Computed values

At the PET-OMat-S (machine-learned potential) level, trigonal FeCoZn (space group P3m1) shows a volume of 12 Å³ per atom.
At the r2SCAN+rVV10 level, WZrSTe3 (space group P3m1) shows a volume of 26 Å³ per atom.
According to r²SCAN, rhombohedral ordered Cs0.5K0.5InF3 (space group R3) (+0.8% (10-10) biaxial strain) has a volume of 20 Å³ per atom.
According to r2SCAN+D3(BJ), tetragonal Cs2UO4 (space group I4/mmm) has a lowest optical phonon at the zone centre (negative if imaginary) of 68.84 cm⁻¹, a mean electronic relative permittivity of 3.842, a long-wavelength refractive index (mean over directions) of 1.960 and a birefringence (extraordinary less ordinary index) of -0.197.
At the GGA-PBEsol level, InAl3N3As (space group Cm) (on the lattice of InAl3N3P) shows a density of states within about 0.2 eV of the Fermi level of 0.136 states/eV per atom.
At the GGA-PBEsol level, MnCu2Zn (space group P4/mmm) (-1.5% biaxial strain in the (001) plane) shows a lattice constant a of 2.610 Å, a lattice constant c of 7.071 Å, a density of 8.527 g/cm³, a mean distance to the nearest neighbour of 2.555 Å, a shortest distance from Mn to its first shell of neighbours of 2.554 Å and a longest distance from Mn to its first shell of neighbours of 2.610 Å.
According to rVV10, orthorhombic Os2Fe4GaSn (space group Amm2) (+2.4% (010) biaxial strain) has a density of states within about 0.2 eV of the Fermi level of 0.988 states/eV per atom, a spin polarisation near the Fermi level of -5.49 % and a largest spin moment on one atom of 2.254 μB.
At the GGA-PBEsol level, hexagonal La3Sb2Te (space group P63/mmc) shows a volume of 34 Å³ per atom.
At the r²SCAN level, tetragonal Ti4FeRh (space group P4/mmm) shows a volume of 15 Å³ per atom.
According to PET-OMAD-S (machine-learned potential), orthorhombic Pt2CoPdNi4Si4 (space group Pmm2) has an energy relative to the I4mm order of -7.856 meV/atom.
At the HSE06+D3 level, trigonal ordered ZrS0.2Se1.8 (space group P3m1) (-3% (0001) biaxial strain) shows a strain normal to the (0001) plane of 1.054 %.
According to r²SCAN, cubic LiCu3ZrTe4 (space group P-43m) (+2.4% shear, axes [001] and [110]) has a median energy of the optical transitions of 4.168 eV, an energy relative to the unstrained cell of 0.798 meV/atom and a shear stress of 0.421 GPa.
According to GGA-PBEsol, orthorhombic TaCoPtAl5 (space group Pmm2) has an energy of formation of -0.5 eV per atom.
At the GGA-PBEsol level, hcp Rh shows a volume of 14 Å³ per atom. In the lab, Rh (Fm-3m) shows a volume of 13.75 Å³/atom (diffraction).
According to TM, tetragonal SmAu2Ge2 (space group I4/mmm) has a density of states within about 0.2 eV of the Fermi level of 1.349 states/eV per atom, a spin polarisation near the Fermi level of 77.66 % and a largest spin moment on one atom of 5.355 μB.
According to HSE, trigonal ordered MoReS1.5Te2.5 (space group P3m1) (pressurized to 0.5 GPa) has a calculated band gap of 0.0 eV.